formula  space group  system  lab value  functional  remark  result
VTiNb2Se8  No. 12  -  -  DFT-PBEsol  -  density 6.208 g/cm³; mean distance to the nearest neighbour 2.506 Å; lattice constant a 11.21 Å; lattice constant b 6.826 Å; lattice constant c 6.407 Å; β of the conventional cell 90.61 °
Co2Ni2GeSi3  Pm  -  -  DFT-PBEsol  -  volume 11.9 Å³/atom
B1 YN  -  -  volume 14.65 Å³/atom (diffraction)  LAK  -  volume 15.1 Å³/atom
Ti2HfPb3O9  No. 8  -  -  PBE0  -  calculated band gap 4.11 eV
ordered Zn2Ge0.5Si0.5O4  No. 156  -  -  rigid-ion Morse (force field)  -  bulk modulus 115 GPa
HfO2  No. 29  under biaxial strain of +2.4% in the (010) plane  -  WC  doubtful  mean electron mass 1.32 m_e
ordered In0.5Al0.5P  No. 156  P3m1-ordered, unlike-pair fraction 33%  -  WC  doubtful: it includes the strain energy of another functional's geometry  energy relative to the P3m1 order with 17% unlike pairs -1.795 meV/atom
NbMoCN  No. 160  at 3 gigapascals  -  DFT-PBE  -  density of states within about 0.2 eV of the Fermi level 0.385 states/eV per atom; mean Fermi velocity 5.284 10⁵ m/s
ordered Sn0.5Ge0.25Si0.25  No. 11  -  -  r2SCAN+rVV10  doubtful: it includes the strain energy of another functional's geometry  energy of formation 0.08 eV/atom
SiGe  P3m1  at 1 GPa  -  DFT-PBEsol  -  change in volume -1.179 %
ordered Hf0.5Ti0.5O2  No. 13  -  -  SevenNet-l3i5+D3(BJ) (machine-learned potential)  -  volume 12.8 Å³/atom
L12-ordered PtFe3  -  at 12 gigapascals  -  MEAM (force field)  -  lowest optical phonon at the zone centre (negative if imaginary) 159.0 cm⁻¹
Ni4ZrCe  No. 216  -  -  DFT (LDA)  -  volume 13.7 Å³/atom
nevskite (BiSe)  No. 164  -  BiSe (Fm-3m): volume 26.87 Å³/atom (diffraction)  PBE+D3(BJ)  -  volume 29.0 Å³/atom
CdPSe3  -  sheet, +4% biaxial strain in its plane  -  HSE06@PBE  -  calculated smallest direct gap 2.269 eV
ordered Al0.75Ga0.25P  No. 215  -  -  PET-MAD-S 1.6 (machine-learned potential)  -  energy of formation -0.68 eV/atom
MoTiN2  No. 194  under biaxial strain of +2% in the (0001) plane  -  PBE+rVV10L  -  density of states within about 0.2 eV of the Fermi level 0.460 states/eV per atom
ordered AlAs0.5Sb0.5  No. 160  under biaxial strain of +1.5% in the (0001) plane  -  DFT (LDA)  -  lattice constant a 4.225 Å; lattice constant c 20.27 Å; density 3.985 g/cm³; mean distance to the nearest neighbour 2.515 Å; shortest distance from Al to its first shell of neighbours 2.452 Å; longest distance from Al to its first shell of neighbours 2.648 Å
Al5Rh4Pt  No. 83  -  -  DFT-r2SCAN  -  density of states within about 0.2 eV of the Fermi level 0.258 states/eV per atom
NaCuSc2Te4  P4/mmm  -  -  DFT-PBE  -  density of states within about 0.2 eV of the Fermi level 0.281 states/eV per atom; shear modulus (Hill average) 25.58 GPa; Young's modulus (Hill average) 66.00 GPa; elastic constant C11 102.2 GPa; elastic constant C12 20.04 GPa; elastic constant C13 28.81 GPa
AlTlIn2Sb4  No. 115  -  -  MACE-MPA-0 (machine-learned potential)  -  shear modulus (Hill average) 16.61 GPa; Young's modulus (Hill average) 43.98 GPa; elastic constant C11 70.31 GPa; elastic constant C12 19.88 GPa; elastic constant C13 34.94 GPa; elastic constant C33 55.33 GPa
Ti2VCN2  C2/m  -1.5% biaxial strain in the (100) plane, other dimensions held  -  DFT (LDA)  -  density of states within about 0.4 eV of the Fermi level 0.410 states/eV per atom; energy relative to the unstrained cell 9.820 meV/atom; mean in-plane stress, positive in tension -12.02 GPa
Ga2InScO6  No. 164  under biaxial strain of -2% in the (10-10) plane  -  DFT-PBEsol  -  lowest optical phonon at the zone centre (negative if imaginary) 95.51 cm⁻¹; mean electronic relative permittivity 4.480; long-wavelength refractive index (mean over directions) 2.117
CuLaNCl  No. 160  at 6 gigapascals  -  PBE+D3  -  volume 21.4 Å³/atom
SnGeO2  Cmc21  -  -  DFT-r2SCAN  -  calculated band gap 1.81 eV
Sn2GeSi5  Cmm2  -  -  DFT (LDA)  doubtful: it includes the strain energy of another functional's geometry  energy of formation 0.10 eV/atom
ordered AlTe0.25Se0.375S0.375  No. 8  -  -  r2SCAN+D3(BJ)  -  mean distance from the Al site to its 4 nearest neighbours 2.480 Å
ZnGeN2  No. 166  -  -  DFT-PBEsol  -  lowest optical phonon at the zone centre (negative if imaginary) 93.24 cm⁻¹
ordered NaMg0.5Zn0.5As  No. 115  under biaxial strain of -2% in the (001) plane  -  DFT (LDA)  -  volume 19.6 Å³/atom
InSbSeTe2  No. 44  -  -  DFT-PBEsol  -  lattice constant a 4.261 Å; lattice constant b 6.055 Å; lattice constant c 22.04 Å; density 6.668 g/cm³; mean distance to the nearest neighbour 2.963 Å; shortest distance from In to its first shell of neighbours 2.954 Å
sinoite (Si2N2O)  -  under uniaxial strain of +2% in the [001] direction, other dimensions fixed  -  DFT-PBEsol  -  mean electron mass 0.45 m_e
Ti2Nb2CN3  No. 65  under uniaxial strain of -2.25% in the [001] direction, other dimensions fixed  -  DFT-PBEsol  -  mean distance to the nearest neighbour 2.121 Å; shortest distance from N to its first shell of neighbours 2.137 Å; longest distance from N to its first shell of neighbours 2.229 Å